1. Hf2N2IBr, sheet: PBE lattice constant a 3.667 Å, height between the outermost atoms 6.748 Å
2. Ti2W2AlC3 [P3m1, #156], germanium incorporated on the aluminum sublattice (next to 6 Al and 6 Ti), doped with 25% germanium: r2SCAN lattice constant a 3.055 Å, lattice constant c 23.50 Å, mean distance from the doped site to its 12 nearest neighbours 2.899 Å, change in volume per atom -0.394 %
3. NbAlN2 [P-3m1, #164]: LDA lattice constant a 2.890 Å, lattice constant c 10.34 Å, density 6.567 g/cm³, mean distance to the nearest neighbour 2.079 Å, shortest distance between two atoms 2.027 Å
4. Pt4NiSi5 [P3m1, #156], palladium incorporated on the platinum sublattice (site 2 of 4), 1 of 12 replaced: PBE lattice constant a 3.781 Å, lattice constant c 12.92 Å, mean distance from the doped site to its 8 nearest neighbours 2.586 Å, change in volume per atom -0.073 %
5. ordered InP0.5As0.5 [R3m, #160]: PBE lattice constant a 4.294 Å, lattice constant c 21.05 Å, density 4.972 g/cm³, mean distance to the nearest neighbour 2.608 Å, shortest distance between two atoms 2.584 Å
6. ordered Sn0.875Si0.125 [P-43m, #215], antimony incorporated on the silicon sublattice, 1 of 4 replaced: PBEsol lattice constant a 6.439 Å, mean distance from the doped site to its 4 nearest neighbours 2.896 Å, change in volume per atom 2.305 %
7. HfTiS2Se2 [P-3m1], Nb substituting for Hf, 1 in 4: PBE+D3(BJ) lattice constant a 3.496 Å, lattice constant c 11.57 Å, mean distance from the doped site to its 6 nearest neighbours 2.599 Å, change in volume per atom -2.335 %
8. ordered Sc0.5In0.5N [P2/m, #10]: r2SCAN lattice constant a 5.588 Å, lattice constant b 3.257 Å, lattice constant c 7.971 Å
9. γ-silicon nitride [Fd-3m, #227], aluminum incorporated on the silicon sublattice (6-fold site), 1 of 12 replaced: PBE lattice constant a 7.817 Å, mean distance from the doped site to its 6 nearest neighbours 1.964 Å, change in volume per atom 1.129 %
10. ordered MoS1.5Se0.5 [P3m1, #156], chlorine incorporated on the sulfur sublattice (site 1 of 3), 1 of 12 replaced: PBE+D3(BJ) lattice constant a 3.182 Å, lattice constant c 12.24 Å, mean distance from the doped site to its 3 nearest neighbours 2.517 Å, change in volume per atom 0.327 %
11. ZnSnO3 (zinc metastannate) [R3c, #161], antimony incorporated on the tin sublattice, 1 of 8 replaced: PBE lattice constant a 5.365 Å, lattice constant c 14.28 Å, mean distance from the doped site to its 6 nearest neighbours 2.063 Å, change in volume per atom 0.929 %
12. AgAl3 [Cmmm]: r2SCAN lattice constant a 5.643 Å, lattice constant b 8.106 Å, lattice constant c 2.850 Å
13. ordered MnSi0.5Ge0.5 [P2_1, #4]: PBEsol lattice constant a 4.566 Å, lattice constant b 4.565 Å, lattice constant c 4.569 Å, density 7.344 g/cm³, mean distance to the nearest neighbour 2.312 Å, β of the conventional cell 90.67 °
14. LaRu2P2 [I4/mmm]: r2SCAN lattice constant a 4.026 Å, lattice constant c 10.96 Å [experimental value: a = 4.025, c = 10.662 Å (ThCr2Si2-type tetragonal, powder X-ray diffraction)]
15. ordered ZnSe0.5S0.5 [P-4m2, #115]: r2SCAN lattice constant a 3.908 Å, lattice constant c 5.525 Å
16. Hf3CN2 [P6_322, #182]: r2SCAN lattice constant a 5.481 Å, lattice constant c 5.456 Å
17. C14 Laves phase NbFe2 [P6_3/mmc, #194], hafnium incorporated on the niobium sublattice, doped with 8.33% hafnium: PBEsol (remark: doubtful) lattice constant a 4.706 Å, lattice constant c 7.751 Å, mean distance from the doped site to its 16 nearest neighbours 2.814 Å, change in volume per atom 0.508 %
18. ordered In0.75Ga0.25P [P-43m, #215]: PBEsol lattice constant a 5.763 Å
19. ordered Ge0.1875Si0.8125 [P1, #1], phosphorus incorporated on the silicon sublattice (site 4 of 13), 1 of 26 replaced: r2SCAN lattice constant a 3.874 Å, lattice constant b 6.706 Å, lattice constant c 12.79 Å, mean distance from the doped site to its 4 nearest neighbours 2.375 Å, change in volume per atom -0.557 %
20. HfTiN [Cmmm, #65]: PBEsol lattice constant a 6.956 Å, lattice constant b 7.474 Å, lattice constant c 3.119 Å, density 9.845 g/cm³, mean distance to the nearest neighbour 2.119 Å, shortest distance between two atoms 2.085 Å
21. Ga5AlSiAs5 [R3], far pair: PBE lattice constant a 6.977 Å, lattice constant c 40.21 Å, shortest distance between the two Si atoms 7.819 Å
22. PtNiAl2 [I4/mmm], Pd substituting for Pt, 1 in 8: r2SCAN lattice constant a 4.118 Å, lattice constant c 12.46 Å, mean distance from the doped site to its 14 nearest neighbours 2.761 Å, change in volume per atom -0.176 %
23. CuIn2O4 [I41/amd]: PBEsol lattice constant a 6.301 Å, lattice constant c 8.916 Å
24. TiGeO4 [Cmmm, #65], indium incorporated on the germanium sublattice, doped with 12.5% indium: PBEsol lattice constant a 6.449 Å, lattice constant b 6.447 Å, lattice constant c 2.928 Å, mean distance from the doped site to its 6 nearest neighbours 2.102 Å, change in volume per atom 2.182 %